Computed values

| Crystal | Symmetry | Case | Theory | Remark | Result | observed |
|---|---|---|---|---|---|---|
| ordered Mg0.25Zn0.75O | Pmm2, No. 25 | uniaxial strain ε = +1.6% along [100] | DFT (PBE) | - | strain-induced change in total energy 1.080 meV per atom; longitudinal stress in uniaxial tension (+) or compression (−) 1.813 GPa | - |
| WSiC2 | P63mc, No. 186 | (10-10) plane strained biaxially by -2.4% | PET-MAD-S 1.6 (machine-learned potential) | - | strain-induced change in total energy 20.02 meV per atom; ⟨σ∥⟩ (tension positive) -11.81 GPa | - |
| BiGaAl2Sb4 | P-4m2, No. 115 | - | DFT (PBE) | - | lowest ω_opt(Γ) (< 0 if imaginary) 26.07 cm-1 | - |
| Na6CS | Pmmm, No. 47 | P = 1.5 GPa | DFT (PBEsol) | - | volume 25 Å³ per atom | - |
| ordered GaTe0.125Se0.875 | P3m1, No. 156 | under biaxial strain of -2.4% in the (0001) plane, other dimensions fixed | HSE06@PBE | - | calculated E_gap 1.0 eV | - |
| K2HgAs | P63/mmc, No. 194 | - | PBE+D4 | - | DOS near EF (about ±0.2 eV) 0.668 states/eV per atom | - |
| ZrSe2 | P-3m1 | -1% uniaxial strain along [1-100] | MACE-MPA-0+D3(BJ) (machine-learned potential) | without LO-TO splitting | maximum zone-center phonon frequency (no LO-TO splitting) 229 cm-1 | - |
| Fe2NF | R-3m, No. 166 | - | MACE-MPA-0 (machine-learned potential) | - | Hill-averaged shear modulus GH 34.68 GPa; VRH-averaged elastic modulus E 95.78 GPa; elastic tensor component C11 205.9 GPa; elastic tensor component C12 84.76 GPa; elastic tensor component C13 86.53 GPa; elastic tensor component C33 295.3 GPa | - |
| GeBiSbTe4 | - | 2D form, uniaxial strain εxx = +3%, x ∥ shortest lattice vector | r2SCAN meta-GGA | doubtful | E_vac − E_VBM 4.8 eV | - |
| K3RbSeTe4 | Imm2 | - | MACE-MPA-0 (machine-learned potential) | - | E_form -0.6 eV/atom | - |
| MoSnSe4 | P-6m2, No. 187 | - | vdW-DF-cx | - | DOS near EF (about ±0.2 eV) 0.339 states/eV per atom | - |
| elemental selenium (Se) | P3121, No. 152 | - | PBE+D3 | - | calculated E_gap 0.6 eV | band gap 1.8 eV (0 K) |
| SrCaSnZrO6 | F-43m, No. 216 | - | r2SCAN meta-GGA | - | calculated density 5.272 g/cc; average nearest-neighbor distance 2.204 Å; lattice parameter along the a axis 8.175 Å; ⟨d⟩ from the Sn site to its 6 NNs 2.029 Å | - |
| LiPSe2 | Cm | - | r2SCAN meta-GGA | - | volume 21 Å³ per atom | - |
| nickel hexathiohypodiphosphate (NiPS3) | C2/m, No. 12 | (001) plane strained biaxially by -0.75% | r2SCAN+rVV10 | - | maximum local spin moment 1.403 μ_B | unstrained NiPS3 (monoclinic layered honeycomb, C2/m): ordered moment 1.05 μB (for Ni, quoted from earlier experiment) |
| MgHfSi2O7 | C2, No. 5 | - | LAK | - | calculated E_gap 5.5 eV | - |
| La2ScAlO6 | I4/m, No. 87 | (001) plane strained biaxially by +1.6% | DFT (PBEsol) | - | lattice parameter along the a axis 5.582 Å; c lattice constant 7.776 Å; calculated density 6.110 g/cc; average nearest-neighbor distance 2.035 Å; d_min(Al–first shell) 1.861 Å; largest Al–ligand distance in the first coordination shell 1.950 Å | - |
| Mo3ReS8 | Imm2, No. 44 | under biaxial strain of +1.5% in the (010) plane, other dimensions fixed | GFN1-xTB (tight binding) | doubtful: it relaxed to a cell whose proportions differ from the given one's by over 8% | DOS near EF (about ±0.4 eV) 0.232 states/eV per atom; strain-induced change in total energy 4.428 meV per atom; ⟨σ∥⟩ (tension positive) 2.636 GPa | - |
| ordered ZnS0.5Se0.5 | P-4m2, No. 115 | - | PET-OMAD-S (machine-learned potential) | - | relative energy E_rel (reference: P63mc structure) -4.79 meV per atom | - |
| ordered CuCl0.5I0.5 | P3m1, No. 156 | - | DFT (PBEsol) | - | volume 22 Å³ per atom | - |
| GaAlN2 | P3m1 | - | DFT (PBEsol) | - | elastic tensor component C33 382.4 GPa; elastic tensor component C44 96.97 GPa; Poisson's ratio from the Hill-averaged bulk and shear moduli 0.261; empirical Vickers hardness estimate 16.93 GPa; polycrystalline longitudinal elastic wave velocity vl 8.553 km s⁻¹; transverse sound velocity vt of the polycrystalline aggregate 4.868 km s⁻¹ | - |
| PbSrSn2O6 | I-42m | - | DFT (PBE) | - | E_form -1.8 eV/atom | - |
| MgSnO2 | I4mm, No. 107 | - | PBE+D3(BJ) | - | elastic tensor component C33 88.83 GPa; elastic tensor component C44 13.11 GPa; Poisson's ratio from the Hill-averaged bulk and shear moduli 0.354 | - |
| ordered Sn0.5Ge0.25Si0.25 | P-4m2, No. 115 | under biaxial strain of +1% in the (001) plane, other dimensions fixed | PBE+D3(BJ) | - | lowest ω_opt(Γ) (< 0 if imaginary) 54.86 cm-1 | - |